According to DFT-r2SCAN, K2CO3 (P21/c) has a net magnetic moment μ of 0.00 Bohr magnetons per atom.

At the derived from G0W0 from r2SCAN level, MgTa$_2$S$_4$ (#44) shows a calculated abs(E$_g$(G0W0) − 1.7 eV) of 1.09 eV.

According to DFT-HSE06, alpha-BiTaO$_4$ has an optical dielectric constant of 4.95, a min. optical phonon freq. (Γ point) of 37 cm-1 and a top of the phonon spectrum at Γ with the LO–TO correction applied of 915 cm-1.

According to DFT-PBE, WCrMnAl (F-43m) has a calculated band-gap energy of 0.00 eV.

According to DFT-r2SCAN, BaCrH$_3$ (#221) has a formation energy per atom of -0.30 eV/atom.

According to DFT-r2SCAN, BaIn$_4$P (#65) has a formation energy per atom of -0.35 eV/atom.

According to r2SCAN+rVV10, Nb2InC MAX phase (P63/mmc) has a volume of 15.7 Å³ per atom.

At the DFT-r2SCAN level, fergusonite LaNbO$_4$ (#15) shows a crystallographic density D$_x$ of 5.85 g/cm3, a formation energy with respect to competing phases of -84 meV atom⁻¹ and a cohesive energy of the solid of 7.05 eV/atom. In the lab, LaNbO4 (C2/c) shows a density of 5.906 g/cm³ (monoclinic, powder, X-ray density, XRD unit cell).

At the r2SCAN+rVV10 level, Cs$_2$AlBS$_4$ (#13) shows a crystallographic density D$_x$ of 3.20 g/cm3 and a cohesive energy of the solid of 4.25 eV/atom.

At the DFT-r2SCAN level, cubic Laves phase CaAl$_2$ shows a formation energy per atom of -0.36 eV/atom. When CaAl2 (Fd-3m) is measured, the formation enthalpy is -100 kJ/mol, or -0.346 eV/atom.

At the r2SCAN+rVV10 level, vacancy-ordered double perovskite Rb2PtBr6 (Fm-3m) shows a calculated smallest direct band-gap energy E$_g$,dir of 1.33 eV.

According to r2SCAN, from the optical spectrum, LiNiAs (#62) has a Drude plasma energy ħω_p of 4.10 eV.

According to r2SCAN+U, with Yb²⁺ and U = 5 eV, YbZnGe (#186) (U: 5, valence: 2) has an energy gap E$_g$ including the 4f states at the r2SCAN+U level of 0.00 eV.

At the r2SCAN+rVV10 level, GaO(OH) (#160) shows a formation energy per atom of -1.74 eV/atom. Measurements on GaO(OH) (Pnma) find a formation enthalpy of -705.1 kJ/mol (powder, from solubility measurements and heat-capacity entropy).

According to the learned potential PET-MAD, at its own relaxed structure and not DFT's, BiAcI (Cmcm) has a mean atomic volume of the MLFF-optimized structure of 40.26 Å³ per atom, a MLFF-predicted E$_{form}$ after MLFF relaxation of -1.294 eV/atom and a ML-potential decomposition energy (negative if stable, all structures relaxed with the same potential) of 23 meV atom⁻¹.

At the DFT-r2SCAN level, NaSrP (P-62m) shows a m*$_{DOS}$,e of 0.40 m0, an electron effective mass in the lightest direction of 0.16 m0, an effective electron mass m$_n$* in the direction of largest mass of 0.77 m0, an interband spacing to the next-higher band at the electron band edge of 0.18 eV, a hole DOS mass of 0.77 m0 and a smallest principal effective mass of holes of 0.23 m0.

According to DFT-r2SCAN, YPd$_2$Si$_2$ (#139) has a formation energy per atom of -0.98 eV/atom.

According to DFT-HSE06, Na2TiTeO6 (Fm-3m) has a calculated smallest direct band-gap energy E$_g$,dir of 3.56 eV.

According to r2SCAN+rVV10, Ba$_2$SbTe$_2$F$_3$ (#156) has a volume of 26.2 Å³ per atom.

According to r2SCAN+rVV10, alpha-V2O5 (Pmmn) has an orientation-averaged dn/dp of 36.09 10⁻³ per GPa, a max. stress optical coefficient (SOC) of 24.97 per TPa, a highest AO figure of merit for longitudinal acoustic waves of 105 10⁻¹⁵ s³/kg and a Brillouin figure (n⁷p²/ρv)_max of 1597 10⁻⁹ m² s/kg.

At the DFT-HSE06 level, WO$_3$ (#157) shows a calculated smallest direct band-gap energy E$_g$,dir of 4.29 eV. Experimentally, WO3 (P21/c) has a smallest direct gap of 3.5 eV (direct optical gap, photoelectrochemical).

According to r2SCAN+rVV10, Rb$_2$PdC$_2$ (#58) has a crystallographic density D$_x$ of 3.86 g/cm3, a formation energy with respect to competing phases of 12 meV atom⁻¹ and a cohesive energy of the solid of 4.32 eV/atom.

According to DFT-r2SCAN, ZnGa2TiN4 (Pmn21) (temperature: 300) has a phonon thermal conductivity κ$_{ph}$ in the direction where it is highest, from the Boltzmann equation with r2SCAN at 300 K of 58.41 W/(m·K), a mean κ$_{lat}$ at 300 K with no phonon–isotope scattering (r2SCAN phonon BTE) of 57.29 W/(m·K), a fractional four-phonon contribution to the inverse lifetime of heat-carrying phonons at 300 K from Boltzmann transport theory at the r2SCAN level of 4 % and a MFP below which phonons contribute 50% of κ$_{lat}$ at 300 K (r²SCAN, BTE) of 321.1 nm.

According to r2SCAN, with polar phonons by Feynman's polaron, Mg2Zn3Se5 (R3m) has a Fröhlich polaron mass for electrons of 0.172 m0 and a large-polaron mass m$_{pol}$ (holes) of 1.990 m0.

At the DFT-r2SCAN level, BaPtAs (P213) shows a volume of 25.8 Å³ per atom.

At the r2SCAN+rVV10 level, PdBr2F (Immm) shows a min. optical phonon freq. (Γ point) of 62 cm-1 and a maximum phonon frequency ω$_{max}$ at the Gamma point (no NAC) of 516 cm-1.

At the DFT-HSE06 level, wadeite-type K$_2$TiSi$_3$O$_9$ shows a static relative permittivity of 10.8.

At the r2SCAN, for the best-conducting or the mean polarisation level, β-BaZn$_2$As$_2$ (#139) shows a photon energy at which the interband ε$_2$ reaches 1 for the best-conducting or the mean polarization of 0.62 eV.

According to DFT-r2SCAN, Cs2HgSe2 (Pbam) has an optical dielectric constant of 3.91.

At the r2SCAN, for the best-conducting or the mean polarisation level, rock-salt HfN (wavelength: 633, thickness: 10) shows a lowest plasmon energy for the most conductive or the average polarisation of 3.57 eV.

At the phonons alone in PBEsol, at 300 K level, BaPdHg (#194) shows an electron mean free path at 300 K of 9.7 nm.

At the DFT-HSE06 level, NaAgSb$_2$O$_6$ (#146) shows a calculated band-gap energy of 2.52 eV.